Calculated properties

## PbS$_{2}$ (space group I4/mcm, No. 140)
DFT-PBE results
cell volume per atom: 24.2 Å3/atom

## 3R-MoTe$_{2}$
rev-vdW-DF2 results
cell volume per atom: 25.5 Å3/atom
expt.: MoTe2 (P63/mmc): volume 24.96 Å³/atom (diffraction)

## Sr$_{2}$TiNbO$_{6}$ (space group P4/mmm, No. 123), +1.5% biaxial strain in the (001) plane
DFT-PBE results
cell volume per atom: 13.1 Å3/atom

## CdZn$_{2}$S$_{2}$Se (space group I-4m2, No. 119)
CHGNet 0.3.0 (machine-learned potential) results
cell volume per atom: 23.3 Å3/atom